Task: estimate the GGA-PBEsol result for K2Na2Pb2PN3 in Fmm2.
Answer: calculated energy band gap 0.0 eV

Task: estimate the GGA-PBEsol result for M'-type yttrium tantalate.
Answer: calculated energy band gap 4.0 eV
When it is measured, the optical gap is 5.1 eV (at an unstated temperature, from absorption and luminescence, on a powder).